Calculated properties

crystal & symmetry & theory & remark & computed bandgap energy [eV] & experiment \\
\hline
W$_{2}$FeB$_{2}$ & P4/mbm & r2SCAN meta-GGA & - & 0.00 & - \\
α-disodium molybdate & - & r2SCAN meta-GGA & - & 4.85 & optical gap 4.57 eV (absorption edge from [F(R)hv]^2 plot, UV-Vis diffuse reflectance) \\
strontium zincate & P3$_{1}$21 & HSE06 hybrid DFT & - & 3.86 & SrZnO2 (Pnma): band gap 3.95 eV (nanostructure, optical absorption edge) \\
Y$_{2}$SbS & Pnma & r2SCAN meta-GGA & - & 0.00 & - \\
Tl$_{2}$F$_{3}$ & C2/m & HSE06 hybrid DFT & - & 2.33 & - \\
KGe$_{3}$As$_{3}$ & Pnma & HSE06 hybrid DFT & - & 1.16 & - \\
Ca$_{3}$Ga$_{2}$O$_{6}$ & P2$_{1}$/c & HSE06 hybrid DFT & - & 5.02 & - \\
SrWN$_{3}$ & P1 & r2SCAN meta-GGA & - & 1.34 & - \\
CdBeSe2 & P-4m2 & r2SCAN+rVV10 & - & 2.02 & - \\
SrSi4O9 & P-6c2 & HSE06 hybrid DFT & - & 6.28 & - \\
orthorhombic zinc germanium dinitride & Pna2$_{1}$ & evGW0 & - & 3.67 & band gap 3.2 eV \\
Ga2Si2O7 & P21/c & r2SCAN0 & - & 7.21 & - \\
Ho$_{5}$Os$_{2}$Te$_{2}$ & Cmcm & HSE06 hybrid DFT & 4f levels left out & 0.00 & - \\
Ga$_{3}$O$_{3}$(PO$_{4}$) & R3m & r2SCAN+rVV10 & - & 4.24 & - \\
LiAg$_{7}$Al$_{8}$S$_{16}$ & I-4 & G0W0 with spin-orbit coupling & - & 3.62 & - \\
NbBO4 & I41/amd & QSGW & - & 5.43 & - \\